Calculated properties

CaMgBiI (R-3m) was studied in r2SCAN+D3(BJ), where its formation energy from the elements equals -1.22 eV per atom. Within DFT (r2SCAN), CaSiP2O8 (C2/m) is found to have a formation energy from the elements of -2.79 eV per atom. BaPd3Au2 (P6/mmm) was studied in MS-B86bl, where its formation energy from the elements equals -0.48 eV per atom. Cs3AuI2 (I4/mmm) was studied in N12, where its formation energy from the elements equals -1.04 eV per atom. Within AM05, IrAlS (Pmn2_1) is found to have a formation energy from the elements of -0.48 eV per atom. Within MACE-MPA-0 (machine-learned potential), Si3GeSn2 (P3m1) is found to have a formation energy from the elements of 0.13 eV per atom. zinc selenide (P4_2/mnm) was studied in DFT-LDA, where its formation energy from the elements equals -0.62 eV per atom. Measurements on ZnSe (zincblende, F-43m) find a formation enthalpy of -163.2 kJ/mol (300 K). Within DFT (PBEsol), Hf2TaSn (Cmcm) is found to have a formation energy from the elements of -0.24 eV per atom. Within DFT-LDA, ordered PbGe0.4Si0.6 (R3m) is found to have a formation energy from the elements of 0.33 eV per atom. Ag2Pd2AuSn (P1) was studied in DFT (r2SCAN), where its formation energy from the elements equals -0.21 eV per atom. silver antimony sulfide (Pnma) was studied in DFT (r2SCAN), where its formation energy from the elements equals -0.27 eV per atom. As measured, AgSbS2 (phase not stated) has a formation enthalpy of -103 kJ/mol, or -0.267 eV/atom (298 K, EMF). Within r2SCAN+D3(BJ), Ag2BiGaSe4 (I-4) (remark: doubtful: it includes the strain energy of another functional's geometry) is found to have a formation energy from the elements of -0.32 eV per atom. Within r2SCAN+SOC, BeZnS2 (Pmc21) is found to have a formation energy from the elements of -1.09 eV per atom. Within hybrid DFT (HSE06), RbFeF6 (R-3m) is found to have a formation energy from the elements of -2.18 eV per atom. Within hybrid DFT (HSE06), Al3BP4 (R3m) is found to have a formation energy from the elements of -0.46 eV per atom. Within DFT (r2SCAN), Ag3Hg2In3Te8 (P-4) is found to have a formation energy from the elements of -0.33 eV per atom. Within TM, K2PdH2 (I4/mmm) is found to have a formation energy from the elements of -0.20 eV per atom. Within hybrid DFT (HSE06), Nb2RhSi2 (P4/mbm) (remark: doubtful: it includes the strain energy of another functional's geometry) is found to have a formation energy from the elements of -0.83 eV per atom. Within DFT-LDA, Co4Al5Si3 (P-43m) is found to have a formation energy from the elements of -0.46 eV per atom. Within LAK, Zr2Co (I4/mmm) is found to have a formation energy from the elements of -0.19 eV per atom. When Zr2Co (I4/mcm) is measured, the formation enthalpy is -79.3 kJ/mol (by direct synthesis calorimetry). Within DFT-LDA, LaYNiCu (Amm2) is found to have a formation energy from the elements of -0.26 eV per atom. InBiO2 (C2/m) was studied in DFT-LDA (remark: doubtful: it includes the strain energy of another functional's geometry), where its formation energy from the elements equals -1.50 eV per atom. Within AM05, Na2GeClBr3 (Immm) is found to have a formation energy from the elements of -1.11 eV per atom. In5GaP2Bi4 (C2) was studied in DFT (PBEsol), where its formation energy from the elements equals 0.01 eV per atom.